Compound & Space group & Case & observed & Theory & Remark & Result \\
\hline
As1 Ba1 O6 V1 & No. 14 & at 300 K & - & DFT-r2SCAN & - & lattice thermal conductivity 1.7 W/(m K); isotopically pure lattice thermal conductivity 1.7 W/(m K); lattice thermal conductivity in 100 nm grains 1.4 W/(m K); lattice thermal diffusivity 0.79 mm²/s; isochoric heat capacity 2.10 MJ/(m³ K); heat capacity weighted anharmonic linewidth percent of frequency 2.9 \\
AcHICl & R3m & at 300 K & - & r2SCAN+rVV10 & - & lattice thermal conductivity (a) 5.9 W/(m K); lattice thermal conductivity (b) 5.9 W/(m K); lattice thermal conductivity (c) 0.93 W/(m K) \\
AlH3 & Fd-3m & at 300 K & - & DFT-r2SCAN & - & lattice thermal conductivity 36 W/(m K); isotopically pure lattice thermal conductivity 36 W/(m K); lattice thermal conductivity in 100 nm grains 17 W/(m K); lattice thermal diffusivity 26 mm²/s; isochoric heat capacity 1.40 MJ/(m³ K); heat capacity weighted anharmonic linewidth percent of frequency 0.92 \\
MnZrTe3 (manganese zirconium telluride) & No. 11 & at 600 K & - & r2SCAN+rVV10 & - & lattice thermal conductivity 0.96 W/(m K); isotopically pure lattice thermal conductivity 0.96 W/(m K); lattice thermal conductivity in 100 nm grains 0.81 W/(m K); lattice thermal diffusivity 0.62 mm²/s; isochoric heat capacity 1.54 MJ/(m³ K); heat capacity weighted anharmonic linewidth percent of frequency 5.4 \\
Ca4RuO6 & R-3c & at 300 K & - & DFT-r2SCAN & - & lattice thermal conductivity (a) 4.1 W/(m K); lattice thermal conductivity (b) 4.1 W/(m K); lattice thermal conductivity (c) 7.0 W/(m K) \\
Ca4As2Te & Fd-3m & at 600 K & - & r2SCAN+rVV10 & - & lattice thermal conductivity 1.6 W/(m K); isotopically pure lattice thermal conductivity 1.6 W/(m K); lattice thermal conductivity in 100 nm grains 1.3 W/(m K); lattice thermal diffusivity 1.4 mm²/s; isochoric heat capacity 1.18 MJ/(m³ K); heat capacity weighted anharmonic linewidth percent of frequency 3.0 \\
Fe2TaTe3 (iron tantalum telluride) & No. 11 & at 300 K & - & r2SCAN+rVV10 & metallic, and in good metals electrons carry most of the heat; the lattice part leaves out scattering by electrons, so may be too high & lattice thermal conductivity 2.8 W/(m K); isotopically pure lattice thermal conductivity 2.8 W/(m K); lattice thermal conductivity in 100 nm grains 1.8 W/(m K); lattice thermal diffusivity 1.7 mm²/s; isochoric heat capacity 1.66 MJ/(m³ K); heat capacity weighted anharmonic linewidth percent of frequency 1.9 \\
S4 Se1 Te2 Y4 & No. 12 & at 300 K & - & r2SCAN+rVV10 & - & lattice thermal conductivity (a) 3.1 W/(m K); lattice thermal conductivity (b) 2.7 W/(m K); lattice thermal conductivity (c) 3.2 W/(m K) \\
Ba2 O1 P2 Sr2 & No. 139 & at 300 K & - & r2SCAN+rVV10 & - & lattice thermal conductivity (a) 2.0 W/(m K); lattice thermal conductivity (b) 2.0 W/(m K); lattice thermal conductivity (c) 1.8 W/(m K) \\
SrRhRuO6 (strontium rhodium ruthenium oxide) & No. 149 & at 300 K & - & DFT-r2SCAN & - & lattice thermal conductivity (a) 6.9 W/(m K); lattice thermal conductivity (b) 6.9 W/(m K); lattice thermal conductivity (c) 3.0 W/(m K) \\
CsTlY2S4 (cesium thallium yttrium sulfide) & No. 187 & at 300 K & - & r2SCAN+rVV10 & - & lattice thermal conductivity (a) 3.4 W/(m K); lattice thermal conductivity (b) 3.4 W/(m K); lattice thermal conductivity (c) 1.3 W/(m K) \\
YScO3 & Ibca & at 300 K & YScO3 (cubic sesquioxide, Ia-3): thermal conductivity 4.1 W/(m K) (single crystal, undoped) & DFT-r2SCAN & - & lattice thermal conductivity (a) 7.7 W/(m K); lattice thermal conductivity (b) 7.7 W/(m K); lattice thermal conductivity (c) 6.9 W/(m K) \\
magnesium metagermanate ilmenite & - & at 300 K & - & DFT-r2SCAN & - & lattice thermal conductivity 17 W/(m K); isotopically pure lattice thermal conductivity 17 W/(m K); lattice thermal conductivity in 100 nm grains 9.5 W/(m K); lattice thermal diffusivity 5.6 mm²/s; isochoric heat capacity 3.01 MJ/(m³ K); heat capacity weighted anharmonic linewidth percent of frequency 1.2 \\
MoTe2 & P21/m & at 300 K & MoTe2 (P63/mmc): thermal conductivity 19 W/(m K) (single crystal, in the basal plane, 300 K, beam-offset TDTR) & r2SCAN+rVV10 & metallic, and in good metals electrons carry most of the heat; the lattice part leaves out scattering by electrons, so may be too high & lattice thermal conductivity 7.7 W/(m K); isotopically pure lattice thermal conductivity 7.8 W/(m K); lattice thermal conductivity in 100 nm grains 4.5 W/(m K); lattice thermal diffusivity 5.1 mm²/s; isochoric heat capacity 1.51 MJ/(m³ K); heat capacity weighted anharmonic linewidth percent of frequency 0.99 \\
Sc2Se3 & P21/m & at 300 K & - & r2SCAN+rVV10 & - & lattice thermal conductivity 4.1 W/(m K); isotopically pure lattice thermal conductivity 4.2 W/(m K); lattice thermal conductivity in 100 nm grains 2.6 W/(m K); lattice thermal diffusivity 2.6 mm²/s; isochoric heat capacity 1.60 MJ/(m³ K); heat capacity weighted anharmonic linewidth percent of frequency 1.5 \\
SrRuO3 & Pnma & at 600 K & - & DFT-r2SCAN & - & lattice thermal conductivity 2.4 W/(m K); isotopically pure lattice thermal conductivity 2.4 W/(m K); lattice thermal conductivity in 100 nm grains 2.1 W/(m K); lattice thermal diffusivity 0.75 mm²/s; isochoric heat capacity 3.23 MJ/(m³ K); heat capacity weighted anharmonic linewidth percent of frequency 5.5 \\
copper iron selenide & No. 111 & at 300 K & - & DFT-r2SCAN & - & lattice thermal conductivity 3.1 W/(m K); isotopically pure lattice thermal conductivity 3.1 W/(m K); lattice thermal conductivity in 100 nm grains 1.7 W/(m K); lattice thermal diffusivity 1.7 mm²/s; isochoric heat capacity 1.88 MJ/(m³ K); heat capacity weighted anharmonic linewidth percent of frequency 2.9 \\
SrCaSn2O6 (strontium calcium tin oxide) & No. 31 & at 300 K & - & DFT-r2SCAN & - & lattice thermal conductivity 4.8 W/(m K); isotopically pure lattice thermal conductivity 4.8 W/(m K); lattice thermal conductivity in 100 nm grains 3.3 W/(m K); lattice thermal diffusivity 1.9 mm²/s; isochoric heat capacity 2.58 MJ/(m³ K); heat capacity weighted anharmonic linewidth percent of frequency 2.4 \\
SrZn2Ti2O7 (strontium zinc titanium oxide) & No. 44 & at 300 K & - & DFT-r2SCAN & - & lattice thermal conductivity (a) 6.9 W/(m K); lattice thermal conductivity (b) 5.0 W/(m K); lattice thermal conductivity (c) 5.2 W/(m K) \\
Sr3EuRhO6 (strontium europium rhodium oxide) & No. 167 & at 300 K & - & DFT-r2SCAN & - & lattice thermal conductivity (a) 3.6 W/(m K); lattice thermal conductivity (b) 3.6 W/(m K); lattice thermal conductivity (c) 6.0 W/(m K) \\
InAsO4 & Pnma & at 600 K & - & DFT-r2SCAN & - & lattice thermal conductivity 2.5 W/(m K); isotopically pure lattice thermal conductivity 2.5 W/(m K); lattice thermal conductivity in 100 nm grains 2.0 W/(m K); lattice thermal diffusivity 0.89 mm²/s; isochoric heat capacity 2.80 MJ/(m³ K); heat capacity weighted anharmonic linewidth percent of frequency 5.1 \\
La3CoGaS7 (lanthanum cobalt gallium sulfide) & No. 173 & at 300 K & - & DFT-r2SCAN & - & lattice thermal conductivity 1.4 W/(m K); isotopically pure lattice thermal conductivity 1.4 W/(m K); lattice thermal conductivity in 100 nm grains 1.0 W/(m K); lattice thermal diffusivity 0.83 mm²/s; isochoric heat capacity 1.68 MJ/(m³ K); heat capacity weighted anharmonic linewidth percent of frequency 3.7 \\
B2 S4 Sr1 & No. 66 & at 600 K & - & DFT-r2SCAN & - & lattice thermal conductivity 4.4 W/(m K); isotopically pure lattice thermal conductivity 4.5 W/(m K); lattice thermal conductivity in 100 nm grains 3.6 W/(m K); lattice thermal diffusivity 2.2 mm²/s; isochoric heat capacity 1.96 MJ/(m³ K); heat capacity weighted anharmonic linewidth percent of frequency 2.8 \\
BiGaO3 (bismuth gallium oxide) & No. 54 & at 300 K & - & DFT-r2SCAN & - & lattice thermal conductivity 3.0 W/(m K); isotopically pure lattice thermal conductivity 3.0 W/(m K); lattice thermal conductivity in 100 nm grains 2.4 W/(m K); lattice thermal diffusivity 1.3 mm²/s; isochoric heat capacity 2.38 MJ/(m³ K); heat capacity weighted anharmonic linewidth percent of frequency 2.8 \\
Pt2Te3 (platinum telluride) & No. 166 & at 600 K & - & r2SCAN+rVV10 & metallic, and in good metals electrons carry most of the heat; by r2SCAN, their part is 27 W/(m K) at 300 K; the lattice part leaves out scattering by electrons, so may be too high & lattice thermal conductivity 4.8 W/(m K); isotopically pure lattice thermal conductivity 4.9 W/(m K); lattice thermal conductivity in 100 nm grains 3.7 W/(m K); lattice thermal diffusivity 2.8 mm²/s; isochoric heat capacity 1.71 MJ/(m³ K); heat capacity weighted anharmonic linewidth percent of frequency 1.3 \\
Cs1 S4 Sb2 & No. 2 & at 300 K & - & r2SCAN+rVV10 & - & lattice thermal conductivity (a) 0.75 W/(m K); lattice thermal conductivity (b) 1.4 W/(m K); lattice thermal conductivity (c) 0.83 W/(m K) \\
KYb3F10 (potassium ytterbium fluoride) & No. 225 & at 600 K & - & DFT-r2SCAN & - & lattice thermal conductivity 1.7 W/(m K); isotopically pure lattice thermal conductivity 1.7 W/(m K); lattice thermal conductivity in 100 nm grains 1.5 W/(m K); lattice thermal diffusivity 0.56 mm²/s; isochoric heat capacity 3.03 MJ/(m³ K); heat capacity weighted anharmonic linewidth percent of frequency 8.0 \\
Nb4N5 (niobium nitride) & No. 87 & at 600 K & - & DFT-r2SCAN & metallic, and in good metals electrons carry most of the heat; by r2SCAN, their part is 6.7 W/(m K) at 300 K; the lattice part leaves out scattering by electrons, so may be too high & lattice thermal conductivity (a) 6.2 W/(m K); lattice thermal conductivity (b) 6.2 W/(m K); lattice thermal conductivity (c) 7.9 W/(m K) \\
BaErCuSe3 (barium erbium copper selenide) & No. 63 & at 600 K & - & r2SCAN+rVV10 & - & lattice thermal conductivity 1.2 W/(m K); isotopically pure lattice thermal conductivity 1.2 W/(m K); lattice thermal conductivity in 100 nm grains 0.97 W/(m K); lattice thermal diffusivity 0.71 mm²/s; isochoric heat capacity 1.64 MJ/(m³ K); heat capacity weighted anharmonic linewidth percent of frequency 5.2 \\
LiLuW2O8 (lithium lutetium tungsten oxide) & No. 13 & at 600 K & - & DFT-r2SCAN & - & lattice thermal conductivity (a) 1.9 W/(m K); lattice thermal conductivity (b) 1.2 W/(m K); lattice thermal conductivity (c) 1.6 W/(m K) \\
Cu2HfTe3 (copper hafnium telluride) & No. 12 & at 600 K & - & DFT-r2SCAN & - & lattice thermal conductivity (a) 1.0 W/(m K); lattice thermal conductivity (b) 1.7 W/(m K); lattice thermal conductivity (c) 0.82 W/(m K) \\
MgFeF6 (magnesium iron fluoride) & No. 2 & at 300 K & - & r2SCAN+U & - & lattice thermal conductivity (a) 4.4 W/(m K); lattice thermal conductivity (b) 3.8 W/(m K); lattice thermal conductivity (c) 5.4 W/(m K) \\